First-principles data

K₃PtH₅ (space group P4/mbm), Au incorporated on the Pt sublattice, 1 in 4 by LDA → total spin moment per cell 0.950 μ_B, largest atomic spin magnetic moment 0.068 μ_B
ordered W₀.₅Mo₀.₅ (space group Amm2) by v2-sregTM → density of electronic states g(E) within roughly 0.2 eV on either side of the Fermi level 0.533 states/eV per atom
Mo₃IrPt₂(001) surface (space group P2/m), 13.3 Å film by HSE → density of electronic states g(E) within roughly 0.2 eV on either side of the Fermi level 0.488 states/eV per atom
MgLa2 (space group Cmcm), (001) surface, 8.6 Å film by SCAN+rVV10 (remark: doubtful: the cells may differ in a second way, such as a distortion that only some of them made, so their differences needn't come from the stated change) → density of electronic states g(E) within roughly 0.2 eV on either side of the Fermi level 1.527 states/eV per atom
CrMn2AuN (space group P2), Ag substituting for Au, 1 in 6 by GGA-PBEsol → density of electronic states g(E) within roughly 0.4 eV on either side of the Fermi level 0.832 states/eV per atom, total spin moment per cell 0.067 μ_B, largest atomic spin magnetic moment 2.668 μ_B
Zr₂WTiTe₈ (space group C2/m), sheet, 1 layer by r2SCAN+rVV10 → density of electronic states g(E) within roughly 0.2 eV on either side of the Fermi level 0.629 states/eV per atom
NbB2 (space group P-3m1), O substituting for B, 1 in 36 by GGA-PBEsol → ΔE_sub 1.1 eV
CuSn₄ (space group Ccce) by GGA-PBEsol → formation energy from the elements 0.0 eV/atom
wurtz-stannite Ag₂ZnSiS₄, B incorporated on the Si sublattice, 1 in 4 by HSE → theoretical maximum bandgap in the neighbourhood of the Fermi energy 2.408 eV, theoretical HOMO-LUMO gap 0.000 eV; vs experiment: undoped Ag2ZnSiS4 (Pc): optical gap = 3.28 eV
Hf4TiC2N3 (space group Immm), Cl substituting for C, 1 in 6 by HSE → density of electronic states g(E) within roughly 0.4 eV on either side of the Fermi level 0.270 states/eV per atom
Al₄Zr₂C₅ (space group R3̄m), B incorporated on the C sublattice (next to 5 Al), 1 in 15 by HSE → density of electronic states g(E) within roughly 0.4 eV on either side of the Fermi level 0.165 states/eV per atom
Ba₂Sr₂SnS₅ (space group Cm) by HSE (remark: doubtful: it includes the strain energy of another functional's geometry) → mixing energy relative to Sr₄SnS₅ and Ba₄SnS₅ in the I4/m structure 7.706 meV/atom
SmVO₃ (space group Pnma) by CHGNet 0.3.0 (machine-learned potential) → cell volume per atom 12 Å3/atom; vs experiment: SmVO3 (Pm-3m): volume = 11.77 Å³/atom (diffraction)
Cu₂HfSe₂Te(110) surface (space group C2/m), 7.7 Å film by r²SCAN → electron affinity χ 4.1 eV
Ca₂Zn₇In (space group P4̄m2), Ni incorporated on the Zn sublattice (site 3 of 5), 3.57% Ni by LDA → density of electronic states g(E) within roughly 0.4 eV on either side of the Fermi level 0.472 states/eV per atom
Fr2KCl3 (space group P-3m1) by PET-MAD-S 1.6 (machine-learned potential) → formation energy from the elements -2.1 eV/atom